DFT results

Crystal & Space group & Case & Functional & Remark & Atomic volume [Å3/atom] & lab value \\
\hline
Na2InBC2 & P-6m2 & - & PBEsol & doubtful & 14.8 & - \\
2H-ZnSe & - & - & Stillinger-Weber (force field) & - & 22.8 & volume 22.39 Å³/atom (diffraction) \\
Sn2Hg4Se3Te3 & Cm & - & MACE-MPA-0 (machine-learned potential) & - & 28.8 & - \\
trigonal Se & P3221 & -2% biaxial strain in the (11-20) plane & PBE+D3(BJ) & - & 24.0 & unstrained Se (P3121): volume 27.26 Å³/atom (diffraction) \\
LiInO2 & I41/amd & - & PBEsol+D3(BJ) & - & 10.7 & - \\
AuTlSe2 & I-4m2 & +1% biaxial strain in the (001) plane & r²SCAN & - & 26.1 & - \\
WMo2 & C2/m & +2% biaxial strain in the (001) plane & PBEsol & - & 15.8 & - \\
Hf2WVO8 & Cmmm & +2% biaxial strain in the (100) plane & CHGNet 0.3.0 (machine-learned potential) & - & 12.4 & - \\
Au3PS3 & R3c & - & PET-OMat-S (machine-learned potential) & - & 22.3 & - \\
Ti3Pb2S2 & R-3m & - & SevenNet-0 (machine-learned potential) & - & 20.5 & - \\
BaSrZrTiO6 & F-43m & +1% biaxial strain in the (001) plane & MACE-MPA-0 (machine-learned potential) & - & 14.0 & - \\
Li3La & Fm-3m & - & vdW-DF-cx & - & 26.1 & - \\
Ni4Pd & Immm & - & PET-OMat-S (machine-learned potential) & - & 11.8 & - \\
Hf3ZrO8 & Pmm2 & - & PET-OMAD-S (machine-learned potential) & - & 10.9 & - \\
CoAgAl & P3m1 & - & EAM (force field) & - & 14.9 & - \\
In2PSb & R3m & - & PET-MAD-S 1.6 (machine-learned potential) & - & 30.1 & - \\
Ba3O2Se & P-3m1 & - & LAK & - & 26.5 & - \\
C3Si & P3m1 & - & GFN1-xTB (tight binding) & - & 8.3 & - \\
Ba2Zr2N3F3 & P4mm & - & PET-OMAD-S (machine-learned potential) & - & 16.4 & - \\
HfZr2Al & Fm-3m & - & PBE & - & 20.9 & - \\
Bi2NiAlO6 & R3 & - & PET-OMat-S (machine-learned potential) & - & 12.2 & - \\
Cs2SnI6 & Fm-3m & -1% uniaxial strain along [111] & PBE & - & 48.3 & unstrained Cs2SnI6 (Fm-3m): volume 43.67 Å³/atom (293 K, diffraction) \\
BiTaF8 & Cmmm & at 1.5 GPa & PBE+D3(BJ) & - & 13.5 & - \\
Bi3Sb & R3m & +1.5% biaxial strain in the (0001) plane & PBEsol+D3(BJ) & - & 32.6 & - \\